Calculated properties

* hcp cobalt metal [P6_3/mmc, no. 194]: BEEF-vdW Co spin moment 1.76 Bohr magnetons; vs measured: ordered moment 1.71 μB (powder, for Co)
* Na2In2SiS6 [Cc]: r2SCAN theoretical bandgap energy 2.86 eV; vs measured: band gap 3.27 eV (monoclinic)
* α-manganese(II) molybdate: PBE+D3 (remark: D3 may have made this false) lattice constant a 10.445 angstrom, b 9.443 angstrom, length of lattice vector c 7.121 angstrom, unit cell parameter beta 106.87 degrees; vs measured: a = 10.469, b = 9.516, c = 7.143 Å (single crystal, single-crystal X-ray diffraction, on the paper's own axes)
* Fe2BP3O12 [P6_3/m, no. 176]: AM05 (remark: in its own antiferromagnetic order) total magnetic moment per atom 0.00 Bohr magnetons per atom
* CaIrO3 [Cmcm]: vdW-DF-cx c33 350 GPa, c44 66.7 GPa, c66 75.4 GPa
* zinc diarsenide [P2_1/c, no. 14], single point on the r2SCAN geometry: r²SCAN0 theoretical bandgap energy 1.65 eV; vs measured: band gap 0.9 eV (298 K)
* ε-tellurium(IV) iodide: r²SCAN+D3 theoretical min. direct gap 1.85 eV
* Na3Si17 [Fd-3m, no. 227]: PBEsol lattice constant a 14.687 angstrom; vs measured: a = 14.712 Å (clathrate-II, 300 K, synchrotron powder XRD)
* γ′-Ni3Al [Pm-3m]: PBE ΔE_f -0.43 eV per atom; vs measured: formation enthalpy -153 kJ/mol (298 K, Knudsen effusion mass spectrometry)
* tephroite (manganese(II) orthosilicate): vdW-DF3-opt2 orientation-averaged shear modulus G 43.9 GPa, polycrystalline Young's modulus E 118 GPa, isotropic Poisson's ratio 0.341, c11 151 GPa, c12 89.4 GPa, c13 83.4 GPa; vs measured: shear modulus 54 GPa (olivine, single crystal, 298 K, isotropic average), Poisson's ratio 0.315 (300 K, isotropic, derived from measured elastic moduli)
* cubic BAs [F-43m]: PBEsol, harmonic, on the crystal relaxed again in that NAC-corrected ω_max at Γ 694 cm^-1, TO phonon frequency at Γ 690 cm^-1; vs measured: zone-centre LO phonon 714 cm⁻¹ (zinc blende, Raman scattering), zone-centre TO phonon 704 cm⁻¹ (zincblende, 11B-dominated mode in natural-isotope BAs, no LO-TO splitting observed, Raman spectroscopy)
* Li2In2SiS6 [Cc, no. 9]: r2SCAN ΔE_f -1.04 eV per atom
* tetragonal sodium tetrathioantimonate [P-42_1c, no. 114]: rVV10 ΔE_f -0.83 eV per atom
* tetragonal strontium molybdate(VI): BEEF-vdW, with its ensemble's spread ΔE_f -2.63 eV per atom; vs measured: formation enthalpy -1561.1 kJ/mol (298 K)
* gillespite I (BaFeSi4O10): HSEsol average volume per atom 14.1 Å³ per atom; vs measured: volume 14.19 Å³/atom (diffraction)
* skutterudite CeRu4P12: revPBE+D3 lattice constant a 7.949 angstrom; vs measured: a = 8.038 Å (filled skutterudite)
* orpiment (diarsenic trisulfide): RPBE average volume per atom 39.2 Å³ per atom; vs measured: volume 23.14 Å³/atom (diffraction)
* rock-salt LiCl [Fm-3m], on the r2SCAN structure: diffusion Monte Carlo binding energy per atom relative to free atoms 3.58 eV per atom; vs measured: cohesive energy 682 kJ/mol (heats of formation)
* CrB-type PrNi: rev-vdW-DF2 lattice constant a 3.834 angstrom, b 10.572 angstrom, length of lattice vector c 4.319 angstrom; vs measured: a = 3.831, b = 10.543, c = 4.369 Å (diffraction, on the paper's own axes)
* CuV2S4 [Fd-3m]: r²SCAN+rVV10 lattice constant a 9.822 angstrom; vs measured: a = 9.804 Å (spinel)
* CsErZnSe3 [Cmcm, no. 63], at the r2SCAN+rVV10 geometry: DD-RSH-CAM (remark: 4f levels left out) theoretical min. direct gap 3.74 eV; vs measured: optical gap 2.56 eV (for the face normal to the 10.9 Å axis, at an unstated temperature, by optical absorption, on a single crystal)
* B1 rubidium chloride: BLYP TO phonon frequency at Γ 95.1 cm^-1; vs measured: zone-centre TO phonon 118 cm⁻¹ (single crystal, far-infrared absorption)
* Ti2InC MAX phase: r²SCAN+D3 average volume per atom 14.8 Å³ per atom
* Tl2CeP2S7 [P21/c]: r2SCAN average volume per atom 26.4 Å³ per atom; vs measured: volume 25.06 Å³/atom (175 K, diffraction)